{"compound": "defect chalcopyrite In2CdSe4", "method": "PET-MAD-S 1.6+D3(BJ) (machine-learned potential)", "volume [Å³/atom]": 28.5}
{"compound": "GaP", "space_group": "R-3m", "experimental value": "GaP (phase not stated): smallest direct gap 2.89 eV (4.2 K)", "method": "AM05", "theoretical smallest direct gap [eV]": 1.182}
{"compound": "Nb3AsP2", "space_group": "Cc, no. 9", "method": "PBEsol", "formation energy [eV/atom]": -0.98}
{"compound": "SrCaVO4", "space_group": "I4mm", "method": "LDA", "lattice constant a [Å]": 3.699, "lattice constant c [Å]": 12.10, "density [g/cm³]": 4.869, "mean distance to the nearest neighbour [Å]": 2.015}
{"compound": "CoKSi3O8", "space_group": "P-1, no. 2", "method": "PBE+U", "magnetic moment [μB/atom]": 0.00}
{"compound": "1T-TiSe2", "experimental value": "volume 21.60 Å³/atom (diffraction)", "method": "r2SCAN+D3(BJ)", "volume [Å³/atom]": 21.8}
{"compound": "Pb4C3Ge", "space_group": "P-4m2, no. 115", "system": "biaxially strained by -3% in the (001) plane", "method": "r2SCAN", "remark": "doubtful", "density of states within about 0.2 eV of the Fermi level [states/eV per atom]": 0.247}
{"compound": "ordered Hf0.25Zr0.75O2", "space_group": "Amm2, no. 38", "method": "PBEsol", "lattice constant a [Å]": 3.579, "lattice constant b [Å]": 7.155, "lattice constant c [Å]": 10.33, "density [g/cm³]": 7.285, "mean distance to the nearest neighbour [Å]": 2.071}
{"compound": "Cd2AsCl", "space_group": "P3m1, no. 156", "system": "+1% uniaxial deformation along [0001]", "method": "PBEsol", "energy relative to the unstrained cell [meV/atom]": 0.061, "uniaxial stress, positive in tension [GPa]": 0.245}
{"compound": "Ca3SO6", "space_group": "P21/m, no. 11", "method": "MACE-MPA-0 (machine-learned potential)", "remark": "doubtful: it includes the strain energy of another functional's geometry", "formation energy [eV/atom]": -2.59}
{"compound": "Sn3VS8", "space_group": "P2/m, no. 10", "system": "-2.4% uniaxial deformation along [010], cell otherwise fixed", "method": "PBEsol", "density of states within about 0.4 eV of the Fermi level [states/eV per atom]": 0.316, "spin polarisation near the Fermi level [%]": 42.30, "largest spin moment on one atom [μB]": 0.684}
{"compound": "CuPt-ordered In0.5Ga0.5Sb", "space_group": "R3m, no. 160", "method": "WC", "remark": "without LO-TO splitting", "highest zone-center phonon [cm-1]": 211}